Within HSE06, Fe$_{3}$Mn$_{3}$Pt$_{2}$ (R$\bar{3}$m) (1.5 GPa) (remark: not the ground state) is found to have a theoretical band gap of 0.00 eV.

OSn$_{3}$Zr (Pm$\bar{3}$m) was studied in r2SCAN, where its ν (Hill average) equals 0.360, its longitudinal wave speed c$_{L}$ in a polycrystal equals 4.185 km s⁻¹, its transverse elastic wave velocity in the polycrystal equals 1.955 km s⁻¹ and its Debye temperature from elastic constants equals 239.8 K.

Within TM, MnS$_{2}$ (R$\bar{3}$m) (remark: doubtful: the gap is so narrow that the bands may be crossed or inverted) is found to have a theoretical band gap of 0.13 eV. In the lab, MnS2 (Pa-3) shows a band gap of 2.0 eV (approximate value quoted from Zhou et al.).

Within SevenNet-l3i5+D3(BJ) (machine-learned potential), Mg2Ga2S2Se3 (P-3m1) is found to have an E$_{f}$ of -1.01 eV/atom.

CdHgSe$_{8}$Si$_{2}$Tl$_{4}$ (P$\bar{4}$2m) (keeping the Tl$_{4}$CdHgSi$_{2}$Te$_{8}$ lattice) was studied in r2SCAN (remark: doubtful), where its optical constant k at λ = 589 nm equals 0.658.

MoS$_{4}$Sn (Cm) was studied in optB86b-vdW, where its mean atomic volume equals 20.1 Å³ per atom.

Within HSE06, Al$_{4}$CuNiRh$_{2}$ (Amm2) (5 GPa) is found to have a theoretical band gap of 0.00 eV.

CSn (R3m) was studied in LDA (remark: doubtful: it includes the strain energy of another functional's geometry), where its E$_{f}$ equals 0.78 eV/atom.